Calculated properties

Compound; Symmetry; Case; Method; Remark; Result; experimental value
ordered InGa0.5Al0.5O3; Cm; biaxially strained by -0.5% in the (010) plane; PBEsol; doubtful; harmonic average of the effective mass of holes over crystal directions 2.010 m0; -
CrZn; P4/nmm; 90° spiral spin structure; PBEsol; -; "cell parameter a 2.924 Å; c lattice constant 5.843 Å; density ρ 7.803 g/cm^3; mean nearest-neighbour (NN) spacing 2.437 Å"; -
CoNi3Sn2; P-3m1; biaxially strained by -3.6% in the (0001) plane; HSE06; -; mean atomic volume 12.7 Å^3/atom; -
PtV2S6; C2/m; +2% uniaxial deformation along [010], cell otherwise fixed; HSE06+D3(BJ); -; computed bandgap 0.00 eV; -
sulfur(VI) oxide; P2_1/c; -; r2SCAN+D3(BJ); -; "harmonic average of the effective mass of holes over crystal directions 3.453 m0; median photon energy hν for optical transitions 11.61 eV"; -
Mo2IrCu2Pt3; Pmm2; -; PET-OMat-S (machine-learned potential); -; "shear modulus (VRH average) 79.64 GPa; isotropic Young's modulus in the Voigt–Reuss–Hill (VRH) scheme 214.3 GPa; ν (Hill average) 0.345; speed of sound (longitudinal, polycrystalline) 4.652 km s⁻¹; polycrystalline transverse sound velocity 2.260 km s⁻¹; Debye temperature Θ_D from the average sound velocity 309.4 K"; -
Ga4P3N; Pm-3m; -; HSE06; doubtful: it includes the strain energy of another functional's geometry; ΔH_f 0.27 eV atom⁻¹; -
Zn4NiCuGa2; P4/mmm; -; MS1; doubtful; mean density of states in a window of roughly ±0.2 eV centred on E_F 0.296 states/eV per atom; -
Y3C; R-3m; -; revTPSS; -; "mean density of states in a window of roughly ±0.2 eV centred on E_F 1.156 states/eV per atom; average Fermi velocity 1.799 10⁵ m/s"; -
Au6InSb; Pmm2; -1.5% [100] uniaxial strain; PBEsol; doubtful: the k-mesh, or the interpolation on it, may be too coarse; mean density of states in a window of roughly ±0.2 eV centred on E_F 0.316 states/eV per atom; -
ordered Ge0.5Sn0.5STe; P-3m1; -; r²SCAN; doubtful: it includes the strain energy of another functional's geometry; ΔH_f -0.03 eV atom⁻¹; -
PbCu3O2Se2; Fmm2; -; PBEsol; -; ΔH_f -0.36 eV atom⁻¹; -
ordered In0.4Ga0.6As0.4Sb0.6; R3m; biaxially strained by +0.8% in the (0001) plane; r²SCAN; -; "cell parameter a 4.366 Å; c lattice constant 53.00 Å; density ρ 5.432 g/cm^3; mean nearest-neighbour (NN) spacing 2.618 Å; smallest first-neighbour distance of indium 2.654 Å; first-shell In bond distance (max.) 2.822 Å"; -
SnGeSe2; P4/mmm; -; PBEsol; -; mean atomic volume 23.9 Å^3/atom; -
neon; Fm-3m; -; HISS; -; computed bandgap 16.06 eV; Ne (Fm-3m): band gap = 21.58 eV (at an unstated temperature, by optical transmission, on a film)
ordered AlP0.5As0.5; Pmn2_1; -1.2% [010] uniaxial strain; PBEsol; -; computed direct gap E_g,dir 1.484 eV; -
ordered Sr2AlGeAs0.5P0.5; Pm; -; LAK; -; median photon energy hν for optical transitions 2.722 eV; -
CuNCO; P2_1/m; biaxially strained by -0.75% in the (001) plane; HSE06+D3; -; electron band mass 1.25 m0; -
Mo4Au3O12; Im-3; -; r²SCAN; -; computed bandgap 0.00 eV; -
AuZn5Ga4; R-3m; -; PBEsol; -; mean atomic volume 15.8 Å^3/atom; -
Sc2Y2GaN5; R-3m; -; r2SCAN+SOC; -; computed direct gap E_g,dir 1.483 eV; -
ZrAu5Ag2; I4/mmm; lattice fixed to that of ZrPd5Ag2; PBEsol; -; mean density of states in a window of roughly ±0.2 eV centred on E_F 0.359 states/eV per atom; -
ordered InSe0.5S0.5; Cm; -; SCAN; -; electron band mass 0.28 m0; -
ordered Ca0.5Sr0.5ZnSn; P-3m1; -; PET-OMat-S (machine-learned potential); -; "shear modulus (VRH average) 29.42 GPa; isotropic Young's modulus in the Voigt–Reuss–Hill (VRH) scheme 70.54 GPa; C11 104.8 GPa; C12 25.93 GPa; C13 21.75 GPa; C33 40.52 GPa"; -